- Pb3Cu2Si2S8 [C2, No. 5]: r2SCAN+rVV10, averaged at 300 K direction-averaged hole mass 2.71 mₑ
- 3C-SiC:NV⁻ (Ge cap, strain (+1, +0.5, 0)%): VASP (PBE) D_ZFS 1571 MHz, transverse zero-field splitting E 44.5 MHz, ¹³C Fermi contact term at C1 39.0 MHz, anisotropic hyperfine constant b of ¹³C at C1 22.9 MHz
- RbVO2(IO3)2 [P-1, No. 2]: r2SCAN meta-GGA net magnetization 0.00 μ_B/atom
- Na2PtGa [F-43m, No. 216]: r2SCAN+rVV10 formation energy -0.22 eV atom⁻¹
- PrBiOSe2 [P4/nmm, No. 129]: HSE06 hybrid DFT (remark: 4f levels left out) computed smallest direct band-gap energy E_g,dir 0.95 eV
- bulk Si + 1 As + 3 Si (q = +2, config. 170059): r2SCAN meta-GGA ΔE vs. initial structure -0.32 eV
- Na3BaLaO4 [P2_1/m, No. 11]: r2SCAN meta-GGA formation energy -2.29 eV atom⁻¹
- CaYPb [I4/mmm, No. 139]: DFT (PBE) average volume per atom 32.4 Å^3/atom
- Er3Pt2 [I4/mcm], (112) surface: r2SCAN meta-GGA electron work function 3.18 eV
- ScNi2Ge2Si [I4/mmm, No. 139]: r2SCAN meta-GGA formation energy -0.57 eV atom⁻¹
- Sn-doped Al26Ga20B2N48: HSE (32% exact exchange) mixing energy with respect to the strain-free binaries 82 meV per cation
- LiLu2Pd [Fm-3m, No. 225]: r2SCAN meta-GGA net magnetization 0.00 μ_B/atom
- Rh3Zn2Ge [P4/nmm, No. 129]: r2SCAN meta-GGA average volume per atom 13.4 Å^3/atom
- K3FeO4 [I-42m, No. 121]: r2SCAN+U formation energy -1.43 eV atom⁻¹
- homoepitaxial growth of Pd on Pd(100) at 370 K with a flux of 0.3 ML s⁻¹: VASP (PBE) adatom diffusion barrier on a flat terrace 0.737 eV, total barrier for downward step crossing 0.901 eV, log₁₀ of the nucleation density in islands/cm² 13.07, exposed seed fraction at a nominal coverage of 1 ML 29.3 %, atoms exchanged into the seed 0.0 %
- Ag3Pd overlayer on Pt-covered Os(0001) held at 0 °C: RPBE energies in a Boltzmann average over cells with 0 to 3 CO surface coverage of adsorbed CO 0.25 ML
- wurtzite GaP [P63mc], (10-10) surface: HSE06, with the vacuum from r2SCAN+rVV10 ionisation potential at the HSE06 level 5.60 eV, HSE06 electron affinity 3.41 eV [experiment: GaP (F-43m): ionisation energy 5.86 eV, electron affinity 4 eV (300 K)]
- La2RuSiAs [P4/nmm, No. 129]: r2SCAN meta-GGA mass density 6.27 g/cm^3, formation energy ΔE_cp relative to the most competing phases 21 meV per atom, cohesive energy 5.56 eV atom⁻¹, density of states at the Fermi energy 0.73 per eV per atom
- SrAl2H2 [P-3m1, No. 164]: r2SCAN+rVV10 average volume per atom 16.7 Å^3/atom [experiment: volume 16.75 Å³/atom (diffraction)]
- U3Fe2Si7(001) surface [Cmmm, No. 65]: r2SCAN meta-GGA γ_surf 1.73 J/m^2
- cristobalite-type PON [I2_12_12_1, No. 24]: an optimally tuned hybrid (PBE-based) computed difference between the minimum direct gap and the fundamental gap with the optimally tuned hybrid functional 0.53 eV, tuned percentage of short-range HF exchange 32.0 %, second central moment of the Wannier function used in the tuning procedure 1.69 Å²
- SrLa2Cu6 [P6/mmm, No. 191]: r2SCAN meta-GGA formation energy -0.14 eV atom⁻¹
- Hf2PON(11-20) surface [P3m1, No. 156]: r2SCAN meta-GGA γ_surf 1.71 J/m^2
- ThCo3 [C2/m, No. 12]: r2SCAN meta-GGA mass density 11.11 g/cm^3, formation energy ΔE_cp relative to the most competing phases 50 meV per atom, cohesive energy 5.08 eV atom⁻¹, density of states at the Fermi energy 0.79 per eV per atom
- crystal of GaAs with beryllium doping of 10^20.7 per cm³, thermally annealed at 550 °C following 1000 °C growth at anion share 0.69 under hydrogen at 10^−1 bar: our DFT code (r2SCAN) log10 p (cm^-3) 20.70, acceptor ionisation energy 0.0202 eV, solute supersaturation Δμ -0.0282 eV
- In2Hf4N3 [R-3m, No. 166]: r2SCAN meta-GGA average volume per atom 15.5 Å^3/atom
- La2As [I4/mmm, No. 139]: DFT (PBE) formation energy -0.98 eV atom⁻¹
- AlSb, doped with 10^20.62 cm⁻³ Zn, grown at 700 °C with anion share 0.75: VASP (PBEsol with hybrid band edges) log10 p (cm^-3) 19.85, solute supersaturation Δμ 0.168 eV
- InP doped with magnesium to 2×10¹⁶ cm⁻³ and strained by +0.2%: VASP (PBEsol) (remark: the next with an even envelope) energy difference between the ground state and the next level 7.70 meV
- HfTiGa3Sb [Cmcm]: r2SCAN meta-GGA B_0 109 GPa
- BeCN2 [P2_1/c, No. 14]: r2SCAN+rVV10 mass density 2.72 g/cm^3, formation energy ΔE_cp relative to the most competing phases -105 meV per atom, cohesive energy 5.94 eV atom⁻¹
- Ir2Be [I4/mcm, No. 140]: DFT (PBE) formation energy -0.19 eV atom⁻¹